Simulation summary

Calculations on B-alpha CsSnI3 (+1.6% axial strain along [001] at fixed cross-section) with PBE yield an energy relative to the unstrained cell of 1.347 meV/atom and a uniaxial stress, positive in tension of 0.518 GPa.
Calculations on Pt2Ni2GeSi3 [Pm, No. 6] (biaxial ε∥ = -2%, (100) plane) with MACE-MPA-0 (machine-learned potential) yield a volume of 13.8 Å³/atom.
Calculations on Ga3SbAs2 [P3m1] with PET-OMAD-S (machine-learned potential) yield a lowest optical phonon at the zone centre (negative if imaginary) of 46.78 cm⁻¹.
Calculations on Ni2SeS [P-6m2, No. 187] (ε_[1-100] = +1%, uniaxial) with PBE yield a mean transverse strain of -0.400 %.
With mBJ, we obtain for InB2N2P [Cm, No. 8] a mean electron effective mass of 0.45 m_e.
Calculations on Pt3Pb2TeS [R3m, No. 160] (biaxial ε∥ = -1.5%, (0001) plane) with PET-MAD-S 1.6 (machine-learned potential) yield a volume of 23.4 Å³/atom.
Calculations on Sr2HfTiO6 [Amm2] (started as Amm2) with r²SCAN yield a lattice constant a of 7.951 Å, a lattice constant b of 5.724 Å, a lattice constant c of 5.768 Å, a density of 6.295 g/cm³ and a mean distance to the nearest neighbour of 2.078 Å.
With PBEsol, we obtain for Fe3NiC [Pm-3m, No. 221] a largest spin moment on one atom of 1.667 μB.
Calculations on LaCo2C2 [I4/mmm, No. 139] with PBE yield a density of states within about 0.2 eV of the Fermi level of 0.496 states/eV per atom.
With PET-MAD-S 1.6 (machine-learned potential), we obtain for ZrS2 [Pca21, No. 29] an energy relative to the Fm-3m structure of -197.4 meV/atom.
With PET-OMAD-S (machine-learned potential), we obtain for HfZr2CN2 [P3m1, No. 156] (biaxial ε∥ = -1%, (11-20) plane) an energy relative to the unstrained cell of 3.593 meV/atom and a mean in-plane stress, positive in tension of -4.856 GPa.
With r²SCAN, we obtain for InGa2Al3N6 [Pm] a volume of 11.5 Å³/atom.
With PBE+D3(BJ), we obtain for Pt3S2Se4 [C2/m] a lowest optical phonon at the zone centre (negative if imaginary) of 98.09 cm⁻¹.
With LDA, we obtain for fcc Ti a bulk modulus of 123 GPa. In experiments on Ti (α, P63/mmc), the bulk modulus is 108.4 GPa.
With LDA, we obtain for LaGe2 [P6/mmm, No. 191] a volume of 22.9 Å³/atom.
Calculations on TaTi3Se8 [P-3m1, No. 164] (+3.6% (0001) biaxial strain, out-of-plane dimension fixed) with PBE yield a density of states within about 0.4 eV of the Fermi level of 0.398 states/eV per atom.
With PBE, we obtain for matlockite-type BaFBr a volume of 26.1 Å³/atom. Measurements on it find a volume of 25.20 Å³/atom (diffraction).
Calculations on PdRu3 [Pm-3m, No. 221] with PET-OMat-S (machine-learned potential) (remark: without LO-TO splitting) yield a highest zone-center phonon frequency of 200 cm-1.
With SCAN, we obtain for La2YScO6 [P3m1] a formation energy of -3.76 eV/atom.
With LDA, we obtain for Cd5Hg3Te8 [Pm, No. 6] a lattice constant a of 7.857 Å, a lattice constant b of 4.553 Å, a lattice constant c of 14.91 Å, a density of 6.800 g/cm³, a mean distance to the nearest neighbour of 2.784 Å and a β of the conventional cell of 90.04 °.
Calculations on In5ScN6 [P31m, No. 157] (cell parameters taken from In5AlN6) with PBEsol yield a bulk modulus of 172 GPa.
With HSE06, we obtain for VOCl [Pmmn] (-2.4% biaxial strain in the (001) plane) a largest spin moment on one atom of 1.875 μB. Measurements on unstrained VOCl (Pmmn) find an ordered moment of 1.3 μB (for V, 2 K, neutron powder diffraction).
Calculations on cubic Rb2SnBr6 (under 2 GPa) with HSE06@PBE yield a calculated smallest direct gap of 1.911 eV.
With PBE+U, we obtain for BaV2Sb2O7 [R32, No. 155] a largest spin moment on one atom of 1.830 μB.